Computed values

1. TiMnCo6 (space group P4/mmm), (001) biaxial strain, ε = +1.5%: PBEsol+SOC (remark: doubtful) density of states within about 0.2 eV of the Fermi energy 1.136 states/eV per atom, max. atomic spin moment ms 2.121 μB, maximum absolute local orbital moment 0.042 μB
2. NbCu3Al (space group Cmcm), ε = +1.5% along [001], all other strain components zero: HSE12 density of states within about 0.2 eV of the Fermi energy 0.315 states/eV per atom
3. RhPd3 (space group Pmmn): HSEsol density of states within about 0.2 eV of the Fermi energy 0.502 states/eV per atom, spin polarisation near the Fermi level -69.79 %, max. atomic spin moment ms 1.663 μB
4. OsNi6Cu (space group P4/mmm): HSE12 density of states within about 0.2 eV of the Fermi energy 0.498 states/eV per atom
5. Co4Rh (space group I4/m), at 8 GPa: PBEsol+SOC density of states within about 0.2 eV of the Fermi energy 1.424 states/eV per atom, max. atomic spin moment ms 1.627 μB, maximum absolute local orbital moment 0.070 μB
6. HfPdAg (space group I4mm): r²SCAN+rVV10 density of states within about 0.2 eV of the Fermi energy 0.340 states/eV per atom, average band velocity magnitude at EF 5.681 10⁵ m/s
7. 1T-NbS2 (space group P-3m1), [1-100] axis strained uniaxially by -2.4%: OFR2 density of states within about 0.2 eV of the Fermi energy 0.571 states/eV per atom, average band velocity magnitude at EF 4.617 10⁵ m/s
8. Ti6O (space group P-31m), [0001] axis strained uniaxially by +2%: WC density of states within about 0.2 eV of the Fermi energy 0.814 states/eV per atom
9. TaW7 (space group P4/mmm), (100) biaxial strain, ε = +2%: N12 density of states within about 0.2 eV of the Fermi energy 0.390 states/eV per atom, ΔE vs. the undeformed cell 17.73 meV per atom, half-trace of the in-plane stress tensor (compression negative) 8.829 GPa
10. Au4Ga3Sb3 (space group P3m1): revTPSS density of states within about 0.2 eV of the Fermi energy 0.381 states/eV per atom
11. HfNi5As (space group P4/mmm): LDA density of states within about 0.2 eV of the Fermi energy 0.484 states/eV per atom
12. Co2FeAl (space group Fm-3m), (110) biaxial strain, ε = +2.4%: WC density of states within about 0.2 eV of the Fermi energy 0.268 states/eV per atom, average band velocity magnitude at EF 6.183 10⁵ m/s, spin polarisation near the Fermi level 64.05 %, max. atomic spin moment ms 2.717 μB, magnetocrystalline anisotropy energy (MAE, easy axis positive) -0.019 meV per atom, volumetric magnetocrystalline anisotropy Kmc (positive for easy axis, negative for easy plane) -0.260 MJ/m³; vs experiment: CoFe0.5Al0.5 (Pm-3m): ordered moment 2.68 μB (film, 10 nm, for Fe, 300 K, XMCD sum rules)
13. Pd2CuSn (space group Fm-3m): r²SCAN density of states within about 0.2 eV of the Fermi energy 0.365 states/eV per atom, average band velocity magnitude at EF 9.675 10⁵ m/s
14. Sr3Al2Cd4 (space group C2/m): r²SCAN density of states within about 0.2 eV of the Fermi energy 0.467 states/eV per atom, GH 23.10 GPa, polycrystalline Young's modulus (Hill) 57.36 GPa, isotropic Poisson ratio (VRH) 0.242, isotropic aggregate VP 3.680 km/s, S-wave velocity of the polycrystalline material 2.148 km/s
15. TiMoTaC3 (space group P3m1), under 4 GPa: vdW-DF3-opt2 density of states within about 0.2 eV of the Fermi energy 0.394 states/eV per atom
16. CdRhH6 (space group R-3): vdW-DF-C09 density of states within about 0.2 eV of the Fermi energy 0.106 states/eV per atom
17. S (space group I4/mmm), under 1 GPa: HSE06+D3(BJ) density of states within about 0.2 eV of the Fermi energy 0.239 states/eV per atom, average band velocity magnitude at EF 11.69 10⁵ m/s
18. VNbC2 (space group P-6m2), under 5 GPa: PBEsol density of states within about 0.2 eV of the Fermi energy 0.482 states/eV per atom, average band velocity magnitude at EF 4.198 10⁵ m/s
19. PdCu4Ag2In2 (space group C2/m): r²SCAN density of states within about 0.2 eV of the Fermi energy 0.319 states/eV per atom
20. Ba2CuO3 (space group Immm), +2.4% uniaxial strain along [010]: MS2 density of states within about 0.2 eV of the Fermi energy 0.114 states/eV per atom
21. Au4CuBi4 (space group I-42m): r²SCAN+D3(BJ)+SOC density of states within about 0.2 eV of the Fermi energy 0.441 states/eV per atom
22. LuNiIn2 (space group Cmcm), (001) biaxial strain, ε = +2.4%: SG4 density of states within about 0.2 eV of the Fermi energy 0.410 states/eV per atom
23. CoCr2Se4 (space group C2/m), +3% (001) biaxial strain, out-of-plane dimension fixed: HSE06 density of states within about 0.2 eV of the Fermi energy 0.217 states/eV per atom, spin polarisation near the Fermi level 82.43 %, max. atomic spin moment ms 3.185 μB
24. HfTi2Ga4 (space group Immm): LDA density of states within about 0.2 eV of the Fermi energy 0.486 states/eV per atom
25. Ti2SiBiTe2 (space group P-4m2): rVV10 density of states within about 0.2 eV of the Fermi energy 0.567 states/eV per atom, GH 35.13 GPa, polycrystalline Young's modulus (Hill) 91.40 GPa, elastic stiffness coefficient c11 113.9 GPa, elastic stiffness coefficient c12 70.95 GPa, elastic stiffness coefficient c13 44.54 GPa
26. TaTi2SiC4 (space group P3m1), (10-10) biaxial strain, ε = -4.5%: HISS density of states within about 0.2 eV of the Fermi energy 0.171 states/eV per atom, ΔE vs. the undeformed cell 58.26 meV per atom, half-trace of the in-plane stress tensor (compression negative) -16.81 GPa
27. HfZrTaS6, two-dimensional crystal, -1.2% in-plane biaxial strain: AM05 density of states within about 0.2 eV of the Fermi energy 0.290 states/eV per atom, ΔE vs. the undeformed cell 3.357 meV per atom, mean in-plane 2D stress (positive = tensile) -1.329 N/m
28. Ba2NiAl (space group R3m), lattice parameters set to Ba2IrAl values: r²SCAN density of states within about 0.2 eV of the Fermi energy 1.105 states/eV per atom, average band velocity magnitude at EF 2.732 10⁵ m/s, elastic stiffness coefficient c11 16.49 GPa, elastic stiffness coefficient c12 20.72 GPa, elastic stiffness coefficient c13 5.53 GPa, elastic stiffness coefficient c33 25.15 GPa
29. Ba2IrPdO6 (space group Fm-3m): vdW-DF density of states within about 0.2 eV of the Fermi energy 1.427 states/eV per atom
30. Pd3Cd (space group P6_3/mmc): PBEsol density of states within about 0.2 eV of the Fermi energy 1.029 states/eV per atom
31. Ta7Ge (space group Pm-3): r²SCAN+rVV10 density of states within about 0.2 eV of the Fermi energy 0.679 states/eV per atom
32. AuZn2Sn (space group P4/mmm), on the lattice of AuZn2Ag: TM density of states within about 0.2 eV of the Fermi energy 0.323 states/eV per atom